Task: estimate the PBEsol result for GaAlKRbH8 (space group P2/m, No. 10).
Answer: volumetric mass density 2.662 g/cc, mean nearest-neighbour distance 1.902 Å, mean bond length at the Al site for 6-fold coordination 1.764 Å and mean bond length at the Ga site for 6-fold coordination 1.797 Å

Task: estimate the r2SCAN result for ordered Cs0.75Rb0.25Au (space group Im-3m, No. 229).
Answer: volumetric mass density 6.925 g/cc, mean nearest-neighbour distance 3.673 Å, lattice parameter a 8.481 Å, mean bond length at the Cs site for 8-fold coordination 3.673 Å and mean bond length at the Rb site for 8-fold coordination 3.673 Å

Task: estimate the LDA result for InAlSc2N4 (space group Pmmm, No. 47).
Answer: volumetric mass density 5.644 g/cc, mean nearest-neighbour distance 2.133 Å, lattice parameter a 3.075 Å, b 4.425 Å, lattice parameter c 6.222 Å and mean bond length at the Sc site for 6-fold coordination 2.197 Å

When Sn6V6Y (P6/mmm) is measured, a = 5.52, c = 9.168 Å (MgFe6Ge6-type hexagonal, single crystal, 300 K, single-crystal X-ray diffraction).
Task: estimate the r2SCAN result for Sn6V6Y (space group P6/mmm, No. 191).
Answer: volumetric mass density 7.662 g/cc, mean nearest-neighbour distance 2.798 Å, lattice parameter a 5.482 Å, lattice parameter c 9.218 Å and mean bond length at the V site for 10-fold coordination 2.783 Å

Task: estimate the PBEsol result for Al2Zr4SbP (space group Pm, No. 6).
Answer: volumetric mass density 6.208 g/cc, mean nearest-neighbour distance 2.668 Å, lattice parameter a 5.432 Å, b 3.889 Å, lattice parameter c 7.236 Å and β angle of the conventional unit cell 90.16 °

Q: What does PBE give for Co2Hf2Mg3Ba2 (space group P2/m, No. 10)?
A: The volumetric mass density is 6.024 g/cc, the mean nearest-neighbour distance is 2.825 Å, the lattice parameter a is 8.191 Å, the b is 3.703 Å, the lattice parameter c is 8.248 Å and the β angle of the conventional unit cell is 115.0 °.

Task: estimate the r2SCAN+D3(BJ) result for TiHfSSe3 (space group C2/m, No. 12).
Answer: volumetric mass density 5.997 g/cc, mean nearest-neighbour distance 2.563 Å, lattice parameter a 25.01 Å, b 3.618 Å, lattice parameter c 6.258 Å and β angle of the conventional unit cell 104.4 °

Task: estimate the PBEsol result for In6Ga2BAl3Sb12 (space group P1).
Answer: volumetric mass density 5.376 g/cc, mean nearest-neighbour distance 2.621 Å, lattice parameter a 8.845 Å, b 9.897 Å, lattice parameter c 9.907 Å and mean bond length at the Ga site for 4-fold coordination 2.699 Å

Task: estimate the PBE+D3(BJ) result for ReHf2WSe8 (space group Pmm2, No. 25).
Answer: volumetric mass density 8.768 g/cc, mean nearest-neighbour distance 2.563 Å, lattice parameter a 3.404 Å, b 12.63 Å, lattice parameter c 5.986 Å and mean bond length at the Hf site for 6-fold coordination 2.647 Å

Task: estimate the r2SCAN result for AuIn (space group Pm).
Answer: volumetric mass density 11.93 g/cc, mean nearest-neighbour distance 2.798 Å, lattice parameter a 6.893 Å, b 3.893 Å, lattice parameter c 8.506 Å and β angle of the conventional unit cell 108.1 °

Q: What does PBEsol give for AlInO3 (space group Cm, No. 8)?
A: The volumetric mass density is 5.534 g/cc, the mean nearest-neighbour distance is 1.901 Å, the lattice parameter a is 12.01 Å, the b is 3.099 Å, the lattice parameter c is 6.395 Å and the β angle of the conventional unit cell is 106.8 °.

Experimentally, SiC (4H, P63mc) has a density of 3.2 g/cm³.
Task: estimate the PBEsol result for carborundum (space group C2, No. 5).
Answer: volumetric mass density 3.151 g/cc, mean nearest-neighbour distance 1.803 Å and mean bond length at the C site for 4-fold coordination 1.814 Å

Q: What does PBEsol give for SnInAuAg5 (space group I212121, No. 24)?
A: The volumetric mass density is 11.19 g/cc, the mean nearest-neighbour distance is 2.924 Å, the lattice parameter a is 5.876 Å, the b is 5.884 Å, the lattice parameter c is 16.65 Å and the mean bond length at the Ag site for 12-fold coordination is 2.941 Å.

Q: What does LDA give for Al2Ga3BAsSb5 (space group Cm, No. 8)?
A: The volumetric mass density is 5.285 g/cc, the mean nearest-neighbour distance is 2.448 Å, the lattice parameter a is 21.48 Å, the b is 4.130 Å, the lattice parameter c is 7.182 Å and the β angle of the conventional unit cell is 109.2 °.

Q: What does PBE give for Sn4LiNaAs4 (space group P2/m, No. 10)?
A: The volumetric mass density is 5.212 g/cc, the mean nearest-neighbour distance is 2.769 Å, the lattice parameter a is 7.057 Å, the b is 4.032 Å, the lattice parameter c is 9.262 Å and the β angle of the conventional unit cell is 103.4 °.

Q: What does r2SCAN give for In2GaP2As (space group Cm, No. 8)?
A: The volumetric mass density is 4.891 g/cc, the mean nearest-neighbour distance is 2.488 Å, the lattice parameter a is 18.02 Å, the b is 4.112 Å, the lattice parameter c is 8.210 Å and the β angle of the conventional unit cell is 103.2 °.

Q: What does PBEsol give for ScAl2N3 (space group Cmc21)?
A: The volumetric mass density is 3.395 g/cc, the mean nearest-neighbour distance is 1.923 Å, the lattice parameter a is 9.839 Å, the b is 5.660 Å, the lattice parameter c is 4.952 Å and the mean bond length at the Al site for 4-fold coordination is 1.895 Å.

Task: estimate the PBEsol result for SnHf3Ge2Si2O16 (space group C2, No. 5).
Answer: volumetric mass density 7.725 g/cc, mean nearest-neighbour distance 1.785 Å, lattice parameter a 6.745 Å, b 10.50 Å, lattice parameter c 6.748 Å and β angle of the conventional unit cell 90.03 °

Q: What does PBEsol give for Al4AsP3 (space group P-43m)?
A: The volumetric mass density is 2.719 g/cc, the mean nearest-neighbour distance is 2.385 Å, the lattice parameter a is 5.522 Å, the mean bond length at the P site for 4-fold coordination is 2.378 Å and the mean bond length at the As site for 4-fold coordination is 2.433 Å.

Task: estimate the PBEsol result for WTaC2 (space group P4/mmm, No. 123).
Answer: volumetric mass density 15.26 g/cc, mean nearest-neighbour distance 2.195 Å, mean bond length at the Ta site for 6-fold coordination 2.195 Å and mean bond length at the W site for 6-fold coordination 2.195 Å

As measured, LaAlO3 (R-3c) has a density of 6.51 g/cm³ (rhombohedral perovskite) and a = 5.386, c = 13.191 Å (diffraction).
Q: What does PBE give for rhombohedral LaAlO3 (space group R-3c)?
A: The volumetric mass density is 6.348 g/cc, the mean nearest-neighbour distance is 2.039 Å, the lattice parameter a is 5.418 Å, the lattice parameter c is 13.20 Å and the mean bond length at the Al site for 6-fold coordination is 1.924 Å.

Q: What does PBEsol give for AgBF4 (space group Cmcm)?
A: The volumetric mass density is 3.991 g/cc, the mean nearest-neighbour distance is 1.589 Å, the lattice parameter a is 7.033 Å, the b is 6.359 Å, the lattice parameter c is 7.244 Å and the mean bond length at the Ag site for 8-fold coordination is 2.560 Å.

Task: estimate the PBE result for GaAl3BAs5 (space group R3m, No. 160).
Answer: volumetric mass density 4.048 g/cc, mean nearest-neighbour distance 2.372 Å, mean bond length at the Ga site for 4-fold coordination 2.463 Å and mean bond length at the Al site for 4-fold coordination 2.456 Å

Task: estimate the PBEsol result for Re2WMoO12 (space group P4mm).
Answer: volumetric mass density 6.538 g/cc, lattice parameter a 5.313 Å, lattice parameter c 7.596 Å, mean bond length at the W site for 5-fold coordination 1.884 Å and mean bond length at the Re site for 5-fold coordination 1.850 Å